First-principles data

Ag2S in Pn-3m; DFT-HSE06; calculated VBM–CBM gap 2.47 eV [experiment: Ag2S (P21/c): band gap 1.0 eV (300 K)]
CuRuTiW in #99; DFT-PBEsol; calculated VBM–CBM gap 0.00 eV
t-O₂Zr, at p = 7.5 GPa; DFT-PBEsol; calculated VBM–CBM gap 3.99 eV [experiment: O2Zr (tetragonal, P42/nmc) at ambient pressure: band gap 5.8 eV]
L12 Pd₃Y; DFT-r2SCAN; calculated VBM–CBM gap 0.00 eV [experiment: band gap 0 eV (a metal, no gap)]
rutile GeO₂ in #136, biaxially strained by +0.5% in the (001) plane; PBE0; calculated VBM–CBM gap 4.28 eV [experiment: unstrained GeO2 (rutile, P42/mnm): band gap 4.68 eV (10 K, optical absorption)]
RuIrAgTi in P3m1; DFT-PBEsol; calculated VBM–CBM gap 0.00 eV
ordered Cd₀.₅Zn₀.₅S in #115, biaxially strained by +1.2% in the (001) plane; SCAN; calculated VBM–CBM gap 1.88 eV
D022 NbAl3 in I4/mmm, at 10 GPa; DFT-PBE; calculated VBM–CBM gap 0.00 eV [experiment: NbAl3 (tI8 (Al3Ti type), I4/mmm) at ambient pressure: band gap 0 eV (a metal, no gap)]
ZrSc2B6 in R-3m; DFT-PBEsol; calculated VBM–CBM gap 0.00 eV
wurtzite BN; HSE06@PBE; calculated VBM–CBM gap 6.58 eV [experiment: BN (phase not stated): band gap 6.4 eV (300 K, indirect)]
tetragonal rutile O₂Sn, +2.25% (001) biaxial strain, out-of-plane dimension fixed; mBJ; calculated VBM–CBM gap 2.46 eV [experiment: unstrained O2Sn (P42/mnm): band gap 3.6 eV (300 K, optical)]
rhombohedral KNbO₃, -2.25% (0001) biaxial strain, out-of-plane dimension fixed; HSE06@PBE; calculated VBM–CBM gap 3.80 eV
antifluorite Li2S in Fm-3m, +1.5% biaxial strain in the (110) plane; HSE06@PBE; calculated VBM–CBM gap 4.26 eV
Ga4PAsSb2 in I-42m; WC; calculated VBM–CBM gap 0.00 eV
wurtzite AlN in P63mc; DFT-PBE; calculated VBM–CBM gap 4.00 eV [experiment: band gap 6.2 eV (2H, direct)]
RuSe2 in Pa-3, at 6 GPa; GLLB-SC; calculated VBM–CBM gap 0.93 eV [experiment: RuSe2 (Pa-3) at ambient pressure: band gap 0.9 eV]
B₂NP in #156; PBE0; calculated VBM–CBM gap 1.75 eV
AlBNSb in #160, lattice fixed to that of AlBNAs; DFT (LDA); calculated VBM–CBM gap 0.00 eV
ScInN2 in P-4m2, +2% biaxial strain in the (001) plane; DFT-HSE06; calculated VBM–CBM gap 2.43 eV
ScSe in Fm-3m, on the lattice of LaSe; DFT-PBE; calculated VBM–CBM gap 0.00 eV
α-Ta2C in P-3m1, +2% uniaxial strain along [0001]; DFT-r2SCAN; calculated VBM–CBM gap 0.00 eV [experiment: unstrained Ta2C (P-3m1): band gap 0 eV (a metal, no gap)]
CaCd in R-3m; DFT-r2SCAN; calculated VBM–CBM gap 0.00 eV
rocksaline MgMoN₂; DFT (LDA); calculated VBM–CBM gap 0.72 eV
InN; PBE0; calculated VBM–CBM gap 1.38 eV [experiment: band gap 0.7 eV (300 K, direct)]
ordered CdSe₀.₅Te₀.₅ in #115; GW (G₀W₀@PBEsol); calculated VBM–CBM gap 1.03 eV
tetragonal PtS, -3% (001) biaxial strain, out-of-plane dimension fixed; DFT-PBE; calculated VBM–CBM gap 0.51 eV [experiment: unstrained PtS (P42/mmc): optical gap 0.8 eV (300 K, direct)]
CdSnS2 in R3m; DFT-PBEsol; calculated VBM–CBM gap 0.65 eV
rock-salt BrK; TASK; calculated VBM–CBM gap 7.86 eV [experiment: band gap 7.4 eV]
ordered ZnSe₀.₂₅Te₀.₇₅ in #115; PBEsol0; calculated VBM–CBM gap 2.51 eV
F₂Pb in #225; DFT-HSE06; calculated VBM–CBM gap 5.75 eV [experiment: band gap 5.0 eV (cubic)]
PdSiZr in #216; rev-vdW-DF2; calculated VBM–CBM gap 0.82 eV
AlAs, +0.8% axial strain in the [001] direction; GW (G₀W₀@PBE); calculated VBM–CBM gap 1.99 eV [experiment: unstrained AlAs (F-43m): band gap 2.16 eV]